Calculated properties

1. AgLaPt2Al2 in P-3m1, #164: r²SCAN a-axis length 4.356 Å, unit-cell parameter c 7.060 Å, density ρ 9.889 g/cm³, avg. NN distance r_NN 2.693 Å, average distance d_avg from Pt to the 10 nearest atoms 2.875 Å
2. ZrVPt4Ga2 in P-6m2, #187, 1 + 1 superlattice: HSE03 calculated E_gap 0.0 eV
3. Nd2MnReGe2 in P-4m2, #115, 1 + 1 superlattice: GGA-PBEsol (remark: doubtful) electronic density of states near the Fermi level (within about 0.4 eV) 2.550 states/eV per atom
4. La2Lu2Ge2O in I4/mmm, #139: GGA-PBEsol volume 23 Å³/atom
5. LaAgO2 in P2/c, #13: GGA-PBEsol volume 18 Å³/atom
6. chalcopyrite ZnSiP2 in I-42d: GGA-PBEsol conduction-band effective mass 0.34 m_0; vs experiment: electron mass 0.4 m_e (single crystal)
7. ordered Hf0.5Zr0.5NiAuAl in P3m1, #156, 3 + 3 superlattice: r²SCAN-L (remark: doubtful: it includes the strain energy of another functional's geometry) ΔH_f -0.6 eV/atom
8. Mn2CoGa in F-43m, #216: MS-PBEl calculated E_gap 0.0 eV; vs experiment: band gap 0 eV (metallic, no gap)
9. NpGa2 in P6/mmm, #191: HSE electronic density of states near the Fermi level (within about 0.4 eV) 0.468 states/eV per atom, spin polarization P close to the Fermi level 20.76 %, largest on-site spin moment 3.827 Bohr magnetons
10. NiPdB in P4/mbm, 1 + 1 superlattice: HSE electronic density of states near the Fermi level (within about 0.4 eV) 0.342 states/eV per atom
11. YAuO2 in P6_3/mmc, #194: HSE calculated E_gap 3.7 eV
12. ReAuGa2 in Pmma, #51: HSE electronic density of states near the Fermi level (within about 0.4 eV) 0.296 states/eV per atom
13. ordered CoAl0.5Ga0.5Ge in P2_1/c, #14, 2 + 2 superlattice: r²SCAN average distance d_avg from Ga to the 10 nearest atoms 2.655 Å, average distance d_avg from Al to the 10 nearest atoms 2.637 Å
14. ordered GaBiSe0.5S0.5 in P2/m, #10, 2 + 2 superlattice: HSE06+D3 volume 29 Å³/atom
15. ordered LiLuPdSi0.5Ge0.5 in R3m, #160, 2 + 2 superlattice: HSE directionally averaged hole effective mass (harmonic mean) 0.191 m_0
16. Ca2Mn2SbAsH2 in P4mm, #99, 1 + 1 superlattice: SevenNet-l3i5 (machine-learned potential) (remark: not the ground state; doubtful: it relaxed to a cell whose proportions differ from the given one's by over 8%) ΔH_f -0.3 eV/atom
17. Ga2VPO8 in P-4, #81, 1 + 1 superlattice: r²SCAN (remark: doubtful) conduction-band effective mass 3.15 m_0
18. Rb2TiCl5 in P4/mmm, #123: r²SCAN volume 31 Å³/atom
19. ordered ScHf0.5Zr0.5N2 in P4/mmm, #123, 1 + 1 superlattice: PET-OMAD-S (machine-learned potential) bulk elastic modulus 226 GPa
20. ZrO2 (zirconia) in P4_2/nmc, #137: GGA-PBEsol (remark: doubtful) directionally averaged hole effective mass (harmonic mean) 1.543 m_0
21. LiMgYAg in F-43m, #216, 1 + 1 superlattice: r²SCAN-L (remark: doubtful: it includes the strain energy of another functional's geometry) ΔH_f 0.0 eV/atom
22. VRuCoPt in Pmmm: r²SCAN volume 13 Å³/atom
23. ordered Ni2Al0.5Ga0.5SiGe2 in P1, #1, 2 + 2 superlattice: GGA-PBEsol electronic density of states near the Fermi level (within about 0.4 eV) 0.247 states/eV per atom
24. Hf2Zr2C3S in Cmm2, #35, 2 + 2 superlattice: r²SCAN density ρ 9.053 g/cm³, avg. NN distance r_NN 2.334 Å, a-axis length 6.875 Å, cell length b 9.619 Å, unit-cell parameter c 6.741 Å, average distance d_avg from Hf to the 6 nearest atoms 2.396 Å
25. Zr4Mn3Rh in P4/mmm: LAK electronic density of states near the Fermi level (within about 0.4 eV) 1.012 states/eV per atom, spin polarization P close to the Fermi level -33.27 %, largest on-site spin moment 3.608 Bohr magnetons
26. SnAu in P6/mmm, #191, 1 + 1 superlattice: HSE electronic density of states near the Fermi level (within about 0.4 eV) 0.400 states/eV per atom
27. ordered Mo1.5W1.5Ge in R32, #155, 1 + 1 superlattice: DFT-LDA electronic density of states near the Fermi level (within about 0.4 eV) 0.491 states/eV per atom
28. MoWCoNi in P4/mmm, #123, 2 + 2 superlattice: DFT-LDA (remark: doubtful) ΔH_f 0.0 eV/atom
29. Sc2CuAl3 in P3m1, #156: GGA-PBEsol ΔH_f -0.4 eV/atom
30. Mn2Mo2Fe in P4/m, 1 + 1 superlattice: SevenNet-l3i5 (machine-learned potential) modulus of rigidity (Hill average) 104.8 GPa, Young's modulus E in the Hill approximation 271.4 GPa, Voigt-Reuss-Hill Poisson ratio ν_VRH 0.295, longitudinal wave velocity of the polycrystalline aggregate 6.211 km/s, aggregate shear-wave velocity V_S 3.351 km/s, θ_D^el 477.0 K
31. FeCoGaGe in P4/nmm, #129, 1 + 1 superlattice: GGA-PBEsol volume 12 Å³/atom
32. SrMgPd2Si2 in P-3m1, #164: r²SCAN density ρ 5.435 g/cm³, avg. NN distance r_NN 2.665 Å, a-axis length 4.275 Å, unit-cell parameter c 7.354 Å, average distance d_avg from Pd to the 7 nearest atoms 2.615 Å